Calculated properties

* Sn2SiGe7C10 (C2): MACE-MPA-0 (machine-learned potential) volume 12.9 Å³ per atom
* CoAg (R-3m), (10-10) surface, 4.7 Å film: DFT (LDA) work function 4.83 eV
* MgAlB4 (Immm), (100) facet, 6.1 Å film: DFT-r2SCAN surface energy 2.65 J/m²
* NaOH, sheet: revTPSS calculated widest gap near the Fermi level 3.848 eV, calculated gap between filled and empty levels 3.848 eV
* alpha-quartz silica, (0001) facet, 9.1 Å film: rSCAN (remark: doubtful: it includes the strain energy of another functional's geometry) surface energy 2.56 J/m²; vs experimental value: SiO2 (quartz, P3121): mean surface energy = 0.78 J/m² (powder)
* B2AlAsSb2 (P3m1), (11-20) surface, 3.8 Å film: DFT-PBE ionization energy 5.08 eV
* indium sulfide (In2S3) (R-3c), Va_S^× center, 30-atom cell: HSE06@PBE (remark: doubtful) calculated widest gap near the Fermi level 1.328 eV, calculated gap between filled and empty levels 1.328 eV; vs experimental value: undoped In2S3 (beta, tetragonal, I41/amd): band gap = 2.0 eV (single crystal, optical absorption)
* ZrNbC2 (R-3m), (11-20) surface, 6.4 Å film: optB88-vdW work function 3.82 eV
* rocksalt lead selenide (Fm-3m), (001) facet, 18.3 Å film: DFT-PBE electron affinity 3.65 eV; vs experimental value: PbSe (Fm-3m): electron affinity = 4.2 eV
* AuCoAs2 (P-3m1), (10-10) surface, 6.7 Å film: PET-OMat-S (machine-learned potential) surface energy 0.53 J/m²
* GaAl2N2As (P21): MACE-MPA-0 (machine-learned potential) formation energy -0.71 eV per atom
* ordered AlTe0.25S0.25Se0.5 (P3m1): GW (G0W0@PBE) calculated band gap 1.42 eV
* Mg3Sn2SiN6 (P31m): SCAN (remark: doubtful) hole mass (harmonic mean over directions) 0.488 m_e
* ordered Ta0.5Nb0.5S0.25Se1.75 (Cm): DFT-PBEsol calculated band gap 0.00 eV
* Cd2SnSSe2 (P3m1), Ga_Cd center (next to 6 Se), 25% Ga: SCAN density of states within about 0.4 eV of the Fermi level 0.189 states/eV per atom
* MnCo2Ni (Pmm2), (110) facet, 8.2 Å film: r2SCAN+rVV10 (remark: doubtful: it includes the strain energy of another functional's geometry) surface energy 2.31 J/m²
* NaCrSe2 (R-3m): DFT-PBEsol magnetic moment 0.75 μB per atom; vs experimental value: saturation moment per atom = 0.75 μB (single crystal, in a saturating field, 2 K, SQUID magnetometry)
* Ru2Al3 (I4/mmm), Ga_Al center (next to 9 Al and 5 Ru), 6.67% Ga: RPBE density of states within about 0.4 eV of the Fermi level 0.332 states/eV per atom
* RhCo4 (Immm), (010) facet, 5.2 Å film: DFT-PBEsol mean distance to the nearest neighbour 2.415 Å, distance between the film's outermost nuclei 3.573 Å, shortest distance between two atoms 2.367 Å
* ordered In0.8Al0.2P0.4As0.6 (I-4m2), (100) facet, 6.3 Å film: PET-MAD-S 1.6 (machine-learned potential) surface energy 0.73 J/m²
* NbV2MoO6 (R3): PET-OMat-S (machine-learned potential) (remark: doubtful: it relaxed to a cell whose proportions differ from the given one's by over 8%) shear modulus (Hill average) 73.21 GPa, Young's modulus (Hill average) 190.0 GPa, elastic constant C11 236.0 GPa, elastic constant C12 101.0 GPa, elastic constant C13 127.8 GPa, elastic constant C33 223.8 GPa
* ordered Zr0.5Ti0.5Si (Pmc21): DFT (LDA) (remark: doubtful: it includes the strain energy of another functional's geometry) formation energy -0.91 eV per atom
* ordered Sc0.5Ga0.5N (P3m1), (11-20) facet, 10.2 Å film: DFT-HSE06 calculated smallest direct gap 2.903 eV
* Si5GeC6 (P31m): GFN1-xTB (tight binding) volume 11.5 Å³ per atom
* 2H-WSSe (P63mc), sheet, 2 layers: HSE06@PBE calculated band gap 1.52 eV; vs experimental value: WSSe (P3m1): optical gap = 1.9 eV (film, 1 layer, 0 K, photoluminescence)
* Ti3MoCN (Imm2), (010) surface, 4.2 Å film: DFT-PBEsol work function 3.51 eV
* calcium carbide-II, (010) facet, 6.1 Å film: DFT-PBE (remark: doubtful: it includes the strain energy of another functional's geometry) surface energy 0.86 J/m²
* ordered In0.5Ga0.5P (P3m1), (11-20) facet, 8.1 Å film: HSE06@PBE ionization energy 5.83 eV
* ordered PbSn0.5Ge0.5S2 (Pm): rev-vdW-DF2 hole mass (harmonic mean over directions) 0.577 m_e
* 3R-molybdenum disulfide (R3m), nanosheet, 1 layer: HSE06@PBE (remark: doubtful: the step to a band edge, which was taken from another method's bands, may not hold here) calculated band gap 2.45 eV
* Mg3AlSi8 (R-3m): DFT-PBEsol (remark: doubtful) density of states within about 0.4 eV of the Fermi level 0.234 states/eV per atom
* GdYGe2 (Amm2): LDA+U calculated band gap 0.00 eV